compound  space group  lab value  method  calculated smallest valence-to-conduction band gap at the same k-point [eV]
MgO4W  I41/a  MgO4W (wolframite, monoclinic, P2/c): band gap 4.06 eV  HSE06  4.585